DFT results

1. niobium (Nb), +1.5% biaxial strain in (001), no Poisson relaxation: r²SCAN+SOC density of states within about 0.2 eV of the Fermi level 1.497 states/eV per atom, mean Fermi velocity 5.600 10⁵ m/s, energy relative to the unstrained cell 9.303 meV/atom, mean in-plane stress, positive in tension 5.244 GPa
2. 2H-silicon carbide, starting from the wurtzite structure: PET-MAD-S 1.6 (machine-learned potential) volume 10 Å³/atom; vs measured: volume 10.34 Å³/atom (diffraction)
3. Li2TaNbO6 (No. 148), +4.5% strain along the [0001] axis, no transverse cell relaxation: MACE-MPA-0+D3(BJ) (machine-learned potential) energy relative to the unstrained cell 16.95 meV/atom, uniaxial stress, positive in tension 11.14 GPa
4. SnSi4C5 (R3m): DFT (PBEsol) mean electron mass 0.38 m_e
5. Ge2SbInTe5 (No. 156): HSE06 hybrid DFT calculated band gap 0.4 eV
6. Nb2WMoS8 (No. 25): GFN1-xTB (tight binding) (remark: doubtful: this method may have relaxed the cell to another structure than the given one) density of states within about 0.4 eV of the Fermi level 0.561 states/eV per atom
7. FeZr2O5 (No. 63): r2SCAN meta-GGA largest spin moment on one atom 3.650 μB
8. LaYNb2O8 (C2), -1.5% uniaxial strain along [010]: DFT (PBE) energy relative to the unstrained cell 1.320 meV/atom, uniaxial stress, positive in tension -2.107 GPa